DFT results

Task: estimate the BEEF-vdW result for BaRhSi3 in Fmm2.
Answer: DOS within ~0.4 eV of EF 0.433 states/eV per atom

Q: What does LDA give for AsMg2N3 in Cmc2_1?
A: The softest optical mode frequency at q = 0 (negative if unstable) is 183.0 cm-1.

Task: estimate the HSE06+BSE result for O4SbSc in Cmmm (+0.8% uniaxial strain along [010]).
Answer: BSE refractive index at 589 nm 2.057

Task: estimate the PBEsol result for BaLu2O3 in P-3m1.
Answer: DOS within ~0.2 eV of EF 0.367 states/eV per atom, G_VRH 74.60 GPa, Hill-averaged Young's modulus 181.2 GPa, elastic stiffness coefficient c11 199.8 GPa, elastic stiffness coefficient c12 47.18 GPa and elastic stiffness coefficient c13 67.35 GPa

Q: What does r2SCAN give for CdO3Zn2 in Cmc2_1 (remark: without LO-TO splitting)?
A: The ω_max(Γ) is 557 cm-1.

Q: What does GW (G0W0@r2SCAN) give for B3N2P in C222?
A: The theoretical Eg is 2.56 eV.

Task: estimate the PET-MAD-S 1.6 (machine-learned potential) result for HfRh2Zn in P4/mmm.
Answer: G_VRH 81.55 GPa, Hill-averaged Young's modulus 214.2 GPa, elastic stiffness coefficient c11 260.0 GPa, elastic stiffness coefficient c12 138.0 GPa, elastic stiffness coefficient c13 159.5 GPa and elastic stiffness coefficient c33 296.2 GPa

Task: estimate the PBEsol result for VRuIr2O8 in Immm.
Answer: net magnetization 0.04 μB/atom

Task: estimate the r2SCAN result for MgTi2W in P4/mmm.
Answer: theoretical Eg 0.00 eV

Task: estimate the r2SCAN+rVV10 result for AuBa2IrN in P4/mmm.
Answer: theoretical Eg 0.00 eV

Task: estimate the PBEsol+DMFT result for SnV in P6/mmm.
Answer: max. long-lived d moment (PM state) 0.475 μ_B, largest instantaneous d-shell moment m_inst 1.980 μ_B and quasiparticle mass renormalization 1.553

Q: What does r2SCAN+rVV10 give for NiScSn in F-43m?
A: The DOS within ~0.2 eV of EF is 0.976 states/eV per atom, the average vF is 3.139 10⁵ m/s, the direction-averaged Drude plasma frequency is 4.185 eV and the directionally averaged resistivity–mean free path product is 10.79 10⁻¹⁶ Ω m².

Q: What does PBEsol give for zinc-blende Si0.5Ge0.5 (+3.6% biaxial strain in the (111) plane) (remark: without LO-TO splitting)?
A: The ω_max(Γ) is 391 cm-1.
Experimentally, Si0.5Ge0.5 (diamond-type random alloy, Fd-3m) has a highest zone-centre phonon of 490 cm⁻¹ (film, 300 K, Raman scattering).

Q: What does PBEsol give for B4WZr in Immm?
A: The volumetric mass density is 9.516 g/cm^3, the mean nearest-neighbour (NN) spacing is 1.997 Å, the lattice parameter a is 3.110 Å, the lattice constant b is 5.350 Å, the length of lattice vector c is 6.676 Å and the average Zr-site bond length (12 nearest neighbors) is 2.448 Å.

Q: What does PBEsol give for AgBSe2 in C2/c?
A: The formation energy from the elements is -0.02 eV/atom.

Task: estimate the LDA result for AgCuTlInTe4 in I-4.
Answer: G_VRH 16.53 GPa, Hill-averaged Young's modulus 44.59 GPa, elastic stiffness coefficient c11 62.88 GPa, elastic stiffness coefficient c12 42.21 GPa, elastic stiffness coefficient c13 42.70 GPa and elastic stiffness coefficient c33 62.04 GPa

Q: What does PBEsol give for Ti3MoSi2 in Cmmm?
A: The softest optical mode frequency at q = 0 (negative if unstable) is 163.2 cm-1.

Task: estimate the TM result for Pb2MgSSe2 in Imm2.
Answer: volume per atom 25.1 Å3/atom

Task: estimate the GW (G0W0@HSE06) result for Ag2BInS4 in I-4 (+3% biaxial strain in the (001) plane).
Answer: theoretical Eg 2.50 eV

Task: estimate the PBEsol result for RbLi2Bi in Pmmn (remark: doubtful: the gap is so narrow that the bands may be inverted).
Answer: hole effective mass (harmonic mean over directions) 0.148 m₀

Task: estimate the r2SCAN result for KAlC2O6 in R-3.
Answer: formation energy from the elements -2.12 eV/atom

Task: estimate the PET-OMAD-S (machine-learned potential) result for Mg2Pd2Sc in C2/m (+1.6% uniaxial strain along [001]).
Answer: volume per atom 17.3 Å3/atom

Task: estimate the HSE06 result for CuHg3Ti4 in I4/mmm.
Answer: formation energy from the elements -0.11 eV/atom

Q: What does r2SCAN give for theta-Al2O3 in C2/m (at 3 GPa)?
A: The softest optical mode frequency at q = 0 (negative if unstable) is 200.0 cm-1, the directionally averaged lattice thermal conductivity κL at 300 K is 43.70 W m-1 K-1 and the direction-averaged lattice contribution to the thermal conductivity at 300 K with every element isotopically pure is 43.79 W m-1 K-1.
Measurements on Al2O3 (alumina) at ambient pressure find a thermal conductivity of 35 W/(m K).